Simulation summary

- Zintl phase NaIn: GGA-PBE mean atomic volume 26.0 Å3/atom [observed: volume = 24.63 Å³/atom (diffraction)]
- (0001)-oriented FeRu₃ surface in P6₃/mmc, hexagonal, 4.2 Å thick film: RPBE (remark: doubtful) vacuum work function 4.65 eV
- Cs₄H₄SeS₃O₁₆ in P1, triclinic: SevenNet-0 (machine-learned potential) mean atomic volume 18.0 Å3/atom
- ZrO₂ in P4₂/nmc, tetragonal, neutral vacant O site, periodic cell with 24 atoms: HSE06@PBE computed width of the largest electronic gap close to EF 3.698 eV, computed HOMO-LUMO energy gap ΔEHL 1.976 eV [observed: undoped ZrO2 (tetragonal, P42/nmc): band gap = 5.8 eV]
- (10-10)-oriented Mn₃FeTe₄ surface in P-3m1, trigonal, 7.1 Å thick film: GGA-PBEsol mean NN distance 2.613 Å, vertical distance between the film's topmost and bottommost nuclei 5.989 Å, smallest interatomic separation 2.440 Å
- Pd2GeSi in Pmn21, (100) surface, 3.5 Å film: GGA-PBEsol (remark: doubtful: it includes the strain energy of another functional's geometry) surface energy 1.26 J/m2
- Sb₂SSeTe in R3m, rhombohedral, sheet, layer number N = 1: LDA (remark: doubtful) electron affinity (EA) 4.31 eV
- delta-Ni₂Si, neutral vacant Ni site (site 1 of 2), periodic cell with 24 atoms: GGA-PBEsol mean radial displacement of the defect's first coordination shell (positive outward) -0.023 Å, largest host-atom relaxation distance 0.073 Å